First-principles data

Within PBEsol, BiCa2 in I4/mmm is found to have an elastic stiffness c44 of 20.10 GPa, a Voigt-Reuss-Hill Poisson ratio ν_VRH of 0.214, a longitudinal acoustic velocity (polycrystalline average) of 3.624 km/s, a polycrystalline shear wave velocity of 2.186 km/s and a Θ_D (elastic) of 226.4 K. Within PET-OMAD-S (machine-learned potential), ordered Mg0.5Zn0.5S0.5Se0.5 in P3m1 is found to have an elastic stiffness c44 of 17.42 GPa, a Voigt-Reuss-Hill Poisson ratio ν_VRH of 0.334, a longitudinal acoustic velocity (polycrystalline average) of 4.822 km/s, a polycrystalline shear wave velocity of 2.407 km/s and a Θ_D (elastic) of 285.0 K. Within MACE-MPA-0 (machine-learned potential), HfMoWC2 in R3m is found to have an elastic stiffness c44 of 80.20 GPa, a Voigt-Reuss-Hill Poisson ratio ν_VRH of 0.334, a longitudinal acoustic velocity (polycrystalline average) of 5.612 km/s, a polycrystalline shear wave velocity of 2.801 km/s and a Θ_D (elastic) of 402.8 K. Within PET-OMAD-S (machine-learned potential), ilmenite-type SnMgO3 is found to have an elastic stiffness c44 of 70.87 GPa, a Voigt-Reuss-Hill Poisson ratio ν_VRH of 0.281, a longitudinal acoustic velocity (polycrystalline average) of 6.685 km/s, a polycrystalline shear wave velocity of 3.691 km/s and a Θ_D (elastic) of 544.9 K. Pd2ZrSi2 in I4/mmm was studied in PET-OMAD-S (machine-learned potential), where its elastic stiffness c44 equals 71.53 GPa, its Voigt-Reuss-Hill Poisson ratio ν_VRH equals 0.341, its longitudinal acoustic velocity (polycrystalline average) equals 5.651 km/s, its polycrystalline shear wave velocity equals 2.777 km/s and its Θ_D (elastic) equals 372.5 K. Within PET-OMAD-S (machine-learned potential), ordered Hf0.5Zr0.5N in P-6m2 is found to have an elastic stiffness c44 of 140.3 GPa, a Voigt-Reuss-Hill Poisson ratio ν_VRH of 0.239, a longitudinal acoustic velocity (polycrystalline average) of 6.371 km/s, a polycrystalline shear wave velocity of 3.732 km/s and a Θ_D (elastic) of 545.3 K. rocksalt YS was studied in PBEsol, where its elastic stiffness c44 equals 25.00 GPa, its Voigt-Reuss-Hill Poisson ratio ν_VRH equals 0.294, its longitudinal acoustic velocity (polycrystalline average) equals 5.872 km/s, its polycrystalline shear wave velocity equals 3.171 km/s and its Θ_D (elastic) equals 386.1 K. In experiments on it, the C44 is 30 GPa, the Poisson's ratio is 0.284 (NaCl type, polycrystal), the longitudinal speed of sound is 5794 m/s (NaCl type, polycrystal), the transverse speed of sound is 3.181 km/s (single crystal, isotropic average of ultrasonic single-crystal elastic constants) and the Debye temperature is 387 K (NaCl structure, from elastic constants, from measured elastic constants). Within PBEsol, Pb in Fm-3m (under 2 GPa) is found to have an elastic stiffness c44 of 23.31 GPa, a Voigt-Reuss-Hill Poisson ratio ν_VRH of 0.385, a longitudinal acoustic velocity (polycrystalline average) of 2.517 km/s, a polycrystalline shear wave velocity of 1.088 km/s and a Θ_D (elastic) of 119.2 K. As measured, Pb (Fm-3m) at ambient pressure has a C44 of 14.4 GPa (single crystal, 293 K, adiabatic, vibrating rod resonance), a Poisson's ratio of 0.43 (298 K), a longitudinal speed of sound of 2160 m/s (rolled) and a transverse speed of sound of 0.7 km/s (isotropic). As measured, Pb (fcc, Fm-3m) at ambient pressure has a Debye temperature of 102 K.